HSE run on Tl2HgSiSe4 (I-42m) finished: calculated minimum direct energy gap = 1.32 eV
HSE run on elpasolite Cs2LiYCl6 (Fm-3m) finished: calculated minimum direct energy gap = 6.33 eV [experiment: band gap = 7.5 eV (estimate from optical spectroscopy)]
HSE run on powellite (CaMoO4) finished: calculated minimum direct energy gap = 4.88 eV [experiment: band gap = 4.5 eV (tetragonal scheelite, single crystal, optical absorption)]
HSE run on NaMgAs (P4/nmm) finished: calculated minimum direct energy gap = 1.81 eV, calculated band gap with SOC = 1.71 eV
HSE run on Na2Mg(CO3)2 (R-3) finished: calculated minimum direct energy gap = 6.68 eV
r²SCAN+rVV10 run on KGaGe (P63/mmc) finished: calculated minimum direct energy gap = 0.68 eV
r²SCAN run on CsTlO2 (R-3m) finished: calculated minimum direct energy gap = 1.57 eV
HSE run on NaZnP (P63/mmc) finished: calculated minimum direct energy gap = 1.93 eV
HSE run on Hg3BeTe4 (P-43m) finished: calculated minimum direct energy gap = 0.92 eV
HSE run on KInO2 (R-3m) finished: calculated minimum direct energy gap = 3.87 eV
HSE run on cubic CsPbBr3 (Pm-3m) finished: calculated minimum direct energy gap = 2.13 eV
HSE run on Li2SiF6 (P321) finished: calculated minimum direct energy gap = 11.15 eV
r²SCAN+rVV10 run on NaTaN2 (R-3m) finished: calculated minimum direct energy gap = 2.22 eV
r²SCAN run on YCuS2 (P3m1) finished: calculated minimum direct energy gap = 2.25 eV
HSE run on Sr2YSbO6 (Fm-3m) finished: calculated minimum direct energy gap = 5.50 eV
HSE run on double perovskite Ba2YSbO6 (Fm-3m) finished: calculated minimum direct energy gap = 5.73 eV
HSE run on Ca2BiCl (R-3m) finished: calculated minimum direct energy gap = 0.97 eV
HSE run on Sr2ScSbO6 (Fm-3m) finished: calculated minimum direct energy gap = 5.82 eV
r²SCAN run on KCaAs (P4/nmm) finished: calculated minimum direct energy gap = 2.08 eV
HSE run on YOBr (P4/nmm) finished: calculated minimum direct energy gap = 5.69 eV
HSE run on Ca2SbI (R-3m) finished: calculated minimum direct energy gap = 2.17 eV
HSE run on BiScO3 (R3c) finished: calculated minimum direct energy gap = 4.36 eV
HSE run on KScO2 (R-3m) finished: calculated minimum direct energy gap = 5.89 eV
HSE run on double perovskite Ba2ScSbO6 finished: calculated minimum direct energy gap = 5.40 eV [experiment: band gap = 4.2 eV (powder, diffuse reflectance)]
HSE run on Tl2CdGeTe4 (I-42m) finished: calculated minimum direct energy gap = 0.76 eV
HSE run on cubic K2LiAlF6 (Fm-3m) finished: calculated minimum direct energy gap = 10.22 eV
HSE run on Cs2TlAlF6 (Fm-3m) finished: calculated minimum direct energy gap = 7.02 eV
HSE run on Ba2BiI (R-3m) finished: calculated minimum direct energy gap = 1.47 eV
HSE06+D3 run on ZrRhSb (F-43m) finished: calculated minimum direct energy gap = 2.68 eV, calculated density = 8.88 g/cc, signed distance to the hull of all other phases (positive above) = -269 meV/atom